Computed values

- CsCl-type TiFe: SevenNet-l3i5 (machine-learned potential) (remark: without LO-TO splitting) highest zone-center phonon frequency 180 cm⁻¹
- orthorhombic Y3ReB7 [Cmcm], -1.6% biaxial strain parallel to (001): PBEsol lattice constant a 3.445 Å, lattice constant b 15.44 Å, lattice constant c 9.375 Å, density 7.041 g/cm³, mean distance to the nearest neighbour 2.063 Å, shortest distance from B to its first shell of neighbours 1.768 Å [lab value: Y3ReB7 (Cmcm): a = 3.525, b = 15.8, c = 9.366 Å (diffraction, on the paper's own axes)]
- rhombohedral LaLuAl2O6 [R3], -0.5% biaxial strain parallel to (0001): PBE lattice constant a 5.306 Å, lattice constant c 13.17 Å, density 7.198 g/cm³, mean distance to the nearest neighbour 1.982 Å, shortest distance from Al to its first shell of neighbours 1.894 Å, longest distance from Al to its first shell of neighbours 1.951 Å
- tetragonal SrAl2ZrO6 [P4/mmm]: LDA theoretical band gap 1.72 eV
- rutile GeO2 [P42/mnm]: MACE-MPA-0 (machine-learned potential) (remark: without LO-TO splitting) highest zone-center phonon frequency 775 cm⁻¹ [lab value: highest zone-centre phonon 870 cm⁻¹ (rutile, single crystal, B2g, Raman)]
- rhombohedral CdZrO3 [R3c], -0.5% biaxial strain parallel to (10-10): HSE06@PBE theoretical smallest direct gap 4.166 eV
- FePtSb [P-62m], at 4 GPa: PBE net magnetic moment 0.83 μB per atom
- monoclinic SnHfSiO6 [P2], -1% [010] uniaxial strain: PBEsol lattice constant a 5.623 Å, lattice constant b 6.247 Å, lattice constant c 5.729 Å, density 3.893 g/cm³, mean distance to the nearest neighbour 1.760 Å, shortest distance from Si to its first shell of neighbours 1.625 Å
- BaSnRu2O6 [P4/mmm]: PBE formation energy -1.30 eV per atom
- monoclinic SnSiO4 [C2]: PBE mean electron effective mass 0.64 electron masses
- cubic AgCu2Bi [F-43m]: PBEsol (remark: doubtful: the cell is unstable against strain in DFT) elastic constant C11 81.92 GPa, elastic constant C12 105.4 GPa, elastic constant C44 -61.20 GPa
- cubic CsCdBr3 [Pm-3m], cell parameters taken from CsPbBr3: LDA shear modulus (Hill average) 8.54 GPa, Young's modulus (Hill average) 20.72 GPa, elastic constant C11 23.66 GPa, elastic constant C12 6.24 GPa, elastic constant C44 8.43 GPa, Poisson's ratio (Hill average) 0.213 [lab value: unstrained CsCdBr3 (hexagonal, P63/mmc): shear modulus 7.7 GPa (G66 component)]
- monoclinic CdNiCl4 [C2/m], +1.2% [010] uniaxial strain: rVV10 net magnetic moment 0.33 μB per atom
- orthorhombic BaLuV2O6 [Cmmm]: r2SCAN net magnetic moment 0.00 μB per atom
- trigonal NbS2 [P-3m1]: GFN1-xTB (tight binding) volume 15.3 Å³ per atom
- orthorhombic Ge2SSe [Pmmn]: MACE-MPA-0 (machine-learned potential) formation energy -0.21 eV per atom
- rhombohedral BaTiO3 [R3m], -1% uniaxial strain along [0001]: HSE06 theoretical band gap 3.89 eV [lab value: unstrained BaTiO3 (tetragonal, P4mm): band gap 3.2 eV (approximate)]
- tetragonal LaCu2Si2 [I4/mmm], ε = +4.5% along [110], all other strain components zero: PET-OMAD-S (machine-learned potential) energy relative to the unstrained cell 16.63 meV/atom, uniaxial stress, positive in tension 6.797 GPa
- cubic PbF2 [Fm-3m], +1.2% biaxial strain parallel to (001): vdW-DF energy relative to the unstrained cell 1.740 meV/atom, mean in-plane stress, positive in tension 1.131 GPa
- orthorhombic B3N2P [Imm2], +1.6% [100] uniaxial strain: LDA mean electron effective mass 0.30 electron masses
- tetragonal Hf3TiO8 [P-4m2], at p = 16 GPa: PBE theoretical smallest direct gap 2.399 eV
- BiSbSe2Te, ultrathin sheet: HSE06 theoretical band gap 1.29 eV
- InAlSb2 [Pmn21], +1.5% biaxial strain in the (100) plane: SevenNet-l3i5 (machine-learned potential) volume 33.7 Å³ per atom
- trigonal MgZnO2 [P3m1], -1.6% [0001] uniaxial strain: LDA volume 11.5 Å³ per atom